At the evGW@r2SCAN level, Ag2 O4 Pb1 Si1 in #82 shows a calculated bandgap energy of 2.56 eV.
At the HSE06 level, delafossite AgAlO₂ in #166 (-0.75% uniaxial strain along [11-20]) shows a calculated bandgap energy of 2.87 eV. When unstrained AgAlO2 (3-layer polytype, R-3m) is measured, the band gap is 3.2 eV (powder, diffuse reflectance).